Calculated properties

HgCaOSe (P3m1) | MACE-MPA-0 (machine-learned potential) | elastic modulus C44: 1.76 GPa | Poisson's ratio (Hill): 0.443
MoAl5 (P6322) | PET-MAD-S 1.6 (machine-learned potential) | shear modulus (VRH average): 88.33 GPa | aggregate Young's modulus Y (VRH): 213.7 GPa | elastic modulus C11: 235.5 GPa | elastic modulus C12: 75.38 GPa | elastic modulus C13: 54.71 GPa | elastic modulus C33: 264.6 GPa
HfZrS4, sheet | GLLB-SC | theoretical minimum vertical band gap: 2.235 eV
SiC3 (Imm2) | GLLB-SC | reciprocal of the direction-averaged inverse hole effective mass: 0.376 mₑ
MnFeNi6 (P4/mmm), +3.6% uniaxial deformation along [001], cell otherwise fixed | DFT-PBE | theoretical bandgap: 0.00 eV
Ti2CoCu (P4/mmm) | MACE-MPA-0 (machine-learned potential) | bulk modulus: 132 GPa
Hg2SSe (P-4m2) | AM05 | shear modulus (VRH average): 15.90 GPa | aggregate Young's modulus Y (VRH): 43.29 GPa | elastic modulus C11: 80.00 GPa | elastic modulus C12: 30.03 GPa | elastic modulus C13: 46.19 GPa | elastic modulus C33: 63.67 GPa
TiNb2TaC4 (P2/m) | DFT-PBE | near-Fermi-level density of states (DOS, window half-width ≈ 0.2 eV): 0.354 states/eV per atom
Ti6InAlC2 (P4/mmm) | DFT-r2SCAN | average volume per atom: 14.8 Å3/atom
Ba2SrCaTi4O12 (I4/mmm), ε_biax = -2% in the (110) plane | rigid-ion Morse (force field) | strain energy Es: 7.448 meV/atom | avg. in-plane stress (+ = tension): -4.994 GPa
MgZnO2 (I41/amd), +1% strain applied along the [100] axis | HSE06@PBE | theoretical minimum vertical band gap: 4.740 eV; vs experimental value: MgZnO2 (alloy, P63mc): band gap = 4.5 eV (film)
ferroelectric LiTaO3 | DFT-PBE | static k value: 43.4; vs experimental value: static permittivity = 41
cubic InP (F-43m), ε_biax = +1% in the (001) plane | DFT-PBE | strain energy Es: 1.353 meV/atom | avg. in-plane stress (+ = tension): 0.822 GPa
alpha-Ti | PET-OMat-S (machine-learned potential) | shear modulus (VRH average): 58.53 GPa | aggregate Young's modulus Y (VRH): 148.7 GPa | elastic modulus C11: 194.2 GPa | elastic modulus C12: 45.81 GPa | elastic modulus C13: 73.69 GPa | elastic modulus C33: 200.5 GPa; vs experimental value: shear modulus = 46 GPa (ultrasonic pulse-echo), Young's modulus = 116 GPa (hcp, 293 K), C11 = 162.4 GPa (single crystal, 300 K), C12 = 92 GPa (hcp), C13 = 69 GPa (hcp, single crystal, 298 K), C33 = 180.7 GPa (hcp, single crystal, 298 K)
Ga8Se5S3 (Cm) | GLLB-SC | theoretical bandgap: 2.12 eV
PbCdSSe (P3m1) | PET-OMat-S (machine-learned potential) (remark: without LO-TO splitting) | ω_max(Γ): 244 cm-1